Simulation summary

We ran HSE06 on Mg$_{3}$Ga$_{4}$Al$_{2}$Te$_{12}$ [#1] and found that its theoretical band gap E$_{g}$ is 2.29 eV.
When Cu$_{2}$Mo$_{4}$O$_{13}$ [#2] is calculated with HSE06, the theoretical band gap E$_{g}$ is 1.67 eV.
We ran HSE06 on MoTe$_{6}$O$_{6}$F$_{30}$ [#2] and found that its theoretical band gap E$_{g}$ is 4.31 eV.
We ran TASK on BeGeN$_{2}$ [#122] and found that its theoretical band gap E$_{g}$ is 4.41 eV. In the lab, BeGeN2 (Pmc21) shows a band gap of 4.9 eV (powder, diffuse reflectance).